In2Ga2SSe3 in Cm by DD-RSH-CAM → theoretical band gap 1.9 eV
HgGaAlS3Se in P1, -1% biaxial strain in the (010) plane by DFT-HSE06 → theoretical band gap 2.6 eV
BaAg2Ga3 in P6/mmm, on the lattice of BaAg2Sn3 by DFT-HSE06 → theoretical band gap 0.0 eV
InAl$_3$P$_3$As in P3m1, trigonal, on the lattice of GaAl3P3As by DFT-HSE06 → theoretical band gap 2.0 eV
Cs$_2$AuAs in Cmcm, orthorhombic by DD-RSH-CAM → theoretical band gap 1.8 eV
AlAu3 in Pm-3m by r2SCAN+D3(BJ) → theoretical band gap 0.0 eV
Hf2ZrS4Se2 in Cm by HSE06+D3 → theoretical band gap 1.6 eV
ordered Si$_{0.5}$Ge$_{0.125}$Sn$_{0.375}$ in Pmm2, orthorhombic, at 2 GPa by DFT (LDA) → theoretical band gap 0.0 eV
Ba$_3$SrBi$_2$O in Immm, orthorhombic by PBEsol+D3 → theoretical band gap 0.5 eV
IrAl$_7$ in Pmmm, orthorhombic by r2SCAN+SOC → theoretical band gap 0.0 eV
In$_6$Te$_3$SeS$_2$ in P1, triclinic by HSE06+D3(BJ) → theoretical band gap 1.4 eV
CsLuO$_2$ in P6$_3$/mmc, hexagonal by r2SCAN+D3(BJ)-ATM → theoretical band gap 3.0 eV
Ti4CN3 in Pmmm by optB88-vdW → theoretical band gap 0.0 eV
Ti$_2$Cr in Cmcm, orthorhombic by DFT (LDA) → theoretical band gap 0.0 eV
Cd$_2$ZrO$_4$ in Imma, orthorhombic by HISS → theoretical band gap 3.8 eV
Na2Li2SnO4 in C2/m, +3% uniaxial strain along [100] by DFT-PBEsol → theoretical band gap 2.1 eV
InGa$_2$AsSb$_2$ in I$\bar{4}$m2, tetragonal by MS-B86bl → theoretical band gap 0.0 eV
CdMg2SO2 in Cm by AM05 → theoretical band gap 0.6 eV
Cu$_2$SiS$_3$ in Imm2, orthorhombic by DFT-r2SCAN → theoretical band gap 0.4 eV; vs measured: Cu2SiS3 (Cc): band gap = 2.56 eV (powder)
Ti$_2$NAs in R3m, rhombohedral by r2SCAN+SOC → theoretical band gap 0.0 eV
In$_3$GaP$_3$As in R3m, rhombohedral by DFT-HSE06 → theoretical band gap 0.8 eV
cubic perovskite CsCaCl3 in Pm-3m by DFT-HSE06 → theoretical band gap 6.7 eV
CsNdO$_2$ in R$\bar{3}$m, rhombohedral, at 8 GPa by r2SCAN+SOC → theoretical band gap 0.9 eV
Ag$_2$P$_2$O$_7$ in C2/m, monoclinic by rVV10 (remark: doubtful: the gap is so narrow that the bands may be crossed or inverted) → theoretical band gap 0.0 eV
Sr$_3$BeN$_2$O in P4/mmm, tetragonal by r2SCANh → theoretical band gap 2.1 eV
MnFe2Ru in I4/mmm by optPBE-vdW → theoretical band gap 0.0 eV
gamma-MoC in P-6m2, +3% biaxial strain in the (10-10) plane, other dimensions held by DFT-HSE06 → theoretical band gap 0.0 eV; vs measured: unstrained MoC (phase not stated): band gap = 0 eV (a metal, no gap)
LiBiTe2 in R-3m by DFT-HSE06 → theoretical band gap 1.6 eV
Zn$_2$ScGa$_3$O$_8$ in R$\bar{3}$m, rhombohedral, on the lattice of Zn2AlGa3O8 by DFT-HSE06 → theoretical band gap 4.9 eV
full-Heusler VRu$_2$Si, at 10 GPa by vdW-DF-cx (remark: not the ground state) → theoretical band gap 0.0 eV
K$_2$HgPbO$_4$ in P2/m, monoclinic by DFT-r2SCAN → theoretical band gap 0.5 eV
AuRhS$_2$ in R$\bar{3}$m, rhombohedral by DFT-HSE06 → theoretical band gap 1.6 eV